| Crystal | Symmetry | Case | Theory | Remark | Result | observed |
|---|---|---|---|---|---|---|
| zinc blende gallium antimonide | F-43m | sheared by +1.2% between the [001] and [110] axes | DFT-PBEsol | without LO-TO splitting | highest phonon wavenumber at q = 0 (without LO–TO splitting) 220 cm-1 | GaSb (F-43m): highest zone-centre phonon = 226 cm⁻¹ (by Raman scattering, on a bulk sample) |
| HgSnBiAs | I2_12_12_1 | - | DFT (r2SCAN) | - | V/N 33.1 A^3/atom | - |
| ZrNbMoN3 | P6_322 | - | PBEsol+SOC | - | electronic density of states near the Fermi level (within about 0.4 eV) 0.322 states/eV per atom | - |
| LaSc2In3N6 | P3m1 | - | PET-OMat-S (machine-learned potential) | - | min. optical phonon freq. at Γ (imag. as negative) 50.74 cm-1; mean κ_lat (T = 300 K) 3.384 W/(m K); 300 K lattice thermal conductivity (LTC) transverse to the c axis 3.393 W/(m K); κph ∥ c at 300 K 3.365 W/(m K); κl,avg (300 K, no isotope scattering) 3.385 W/(m K) | - |